DFT results

With r²SCAN+rVV10, we obtain for Cs₆Cd₆Te₁₁ (space group No. 55) a crystal density of 5.08 g/cm3, an energy relative to the most stable decomposition products of 22 meV/atom and a cohesive energy per atom of 2.61 eV atom⁻¹.
Calculations on Mg₂TeBr₂ (space group No. 160) with HSE06+D3 yield a V/N of 25.5 Å³/atom.
Calculations on YSi₃O (space group No. 164) with DFT-r2SCAN yield a formation energy of -1.40 eV atom⁻¹.
Calculations on NaSrGe2O6 (space group Fm-3m) with G0W0@r²SCAN yield a G0W0 band narrowing at the Fermi level (r2SCAN starting point) of 8 %, an occupied band width W_occ (G0W0 starting from r²SCAN) of 11.98 eV and a Fermi-level renormalisation factor Z from single-shot GW on r²SCAN of 0.47.
Calculations on ZnSb₂ (space group No. 98) with r²SCAN+rVV10 yield a bulk modulus K of 42 GPa.
With DFT-r2SCAN, we obtain for calcite-type scandium borate (temperature: 300) a highest principal lattice thermal conductivity (LTC) at room temperature from an r2SCAN phonon BTE calculation of 18.33 W m⁻¹ K⁻¹, a directionally averaged lattice thermal conductivity κ_l at room temperature for a monoisotopic composition (Peierls–Boltzmann equation, r2SCAN) of 18.13 W m⁻¹ K⁻¹, a four-phonon contribution to the total scattering rate of heat-carrying phonons at room temperature (BTE, r2SCAN) of 4.7 %, a cutoff MFP giving half of the total lattice thermal conductivity at room temperature by the BTE with the r2SCAN meta-GGA of 32.7 nm, a κ_lat along the a axis at room temperature from the phonon Boltzmann equation in r2SCAN of 18.33 W m⁻¹ K⁻¹ and a lattice thermal conductivity along the b axis at room temperature (BTE, r2SCAN) of 18.33 W m⁻¹ K⁻¹. In the lab, it shows a thermal conductivity of 23 W/(m K) (along c, 300 K, absolute steady-state longitudinal heat flow).
Calculations on chalcopyrite cadmium tin phosphide (space group No. 122) with r²SCAN+rVV10 yield a magnetization M of 0.00 μB/atom.
Calculations on RhSi₂ (space group No. 225) with a learned potential, on a structure that the potential relaxed and DFT didn't yield an equilibrium volume V_0 from ML force field relaxation only (no DFT relaxation) of 14.80 Å³/atom, a MLFF formation energy E_form of the MLFF-optimised structure without DFT re-optimisation of -0.458 eV atom⁻¹ and a MLIP energy above competing phases (MLIP-relaxed structure, no DFT relaxation) of 96 meV/atom.
With r²SCAN, without spin-orbit coupling, over all directions, we obtain for Ba₃Hf₃Si₂O₁₃ (space group No. 189) an average electron effective mass of 1.42 m_e.
Calculations on CaYSe2 (space group P4/mmm) with DFT-r2SCAN yield an electrical resistivity due to phonon scattering at room temperature in the direction of highest conductivity (r²SCAN plus any spin-orbit coupling correction) of 20.45 μΩ·cm.
Calculations on Ra₄ThHg₅ (space group No. 123) with DFT-r2SCAN yield a crystal density of 9.85 g/cm3, an energy relative to the most stable decomposition products of 51 meV/atom, a cohesive energy per atom of 1.82 eV atom⁻¹ and an electronic density of states at the Fermi level N(E_F) of 0.62 per eV per atom.
Calculations on chalcopyrite CuAlS2 (space group I-42d) with DFT-r2SCAN yield a V/N of 18.4 Å³/atom. As measured, it has a volume of 18.57 Å³/atom (diffraction).
Calculations on CuZn2Au3Si2Te8 (space group P2) with DFT-r2SCAN yield a highest principal lattice thermal conductivity (LTC) at room temperature from an r2SCAN phonon BTE calculation of 0.95 W m⁻¹ K⁻¹.
With r²SCAN, from the elastic constants, we obtain for Hf₂TaO₂N₃ (space group No. 63) a longitudinal elastic wave velocity of the polycrystalline aggregate of 6.00 km/s, a transverse elastic wave velocity v_t of the polycrystalline material of 3.13 km/s and an elastic Debye temperature of 433 K.
Calculations on Sn₂GeTe₃ (space group No. 62) with DFT-HSE06 yield a calculated band gap of 0.77 eV.
With DFT-r2SCAN, we obtain for K₂Cd₃Te₄ (space group No. 72) a crystal density of 4.73 g/cm3, an energy relative to the most stable decomposition products of 19 meV/atom and a cohesive energy per atom of 2.37 eV atom⁻¹. In the lab, K2Cd3Te4 (orthorhombic) shows a density of 4.93 g/cm³ (193 K, X-ray density).
With DFT-r2SCAN, we obtain for ZnAlSiAsTe₃(010) surface (space group No. 8) an E_surf of 0.45 J m⁻².
Calculations on PrMo₂Si₂C (space group No. 123) with r²SCAN, with independent particles yield a k_film(365 nm) of 2.76 and a n (film, λ = 365 nm) of 2.73.
With DFT-r2SCAN, we obtain for Ir₃B₂ (space group No. 167) a modulus of elasticity in shear of 77 GPa and a Young's modulus E of 212 GPa.
Calculations on V₃SbO₁₀ (space group No. 7) with r²SCAN+rVV10 with the gap of HSE06, with independent particles yield a k_film(248 nm) of 1.20 and a n (film, λ = 248 nm) of 2.68.
Calculations on Fe₂CrW₂N₅ (space group No. 160) with DFT-r2SCAN yield a largest atomic magnetic moment of 3.42 μB, a volume magnetization μ_0M of 0.36 T and a FM stabilisation energy against the most favourable competing order of -27 meV per magnetic atom.
Calculations on the (01-12) surface of PON (space group R32) with DFT-r2SCAN yield an E_surf of 1.19 J m⁻².
Calculations on Na2GeS3 (space group Cmc21) with G0W0@r²SCAN (with r²SCAN's spin-orbit coupling added) yield a minimum vertical band gap from one-shot GW with spin-orbit coupling of 4.52 eV and a calculated G₀W₀+SOC gap difference E_g(direct) − E_g(fundamental) of 0.07 eV.
Calculations on SrWON2 (space group P31) with rev-vdW-DF2 yield a V/N of 12.9 Å³/atom.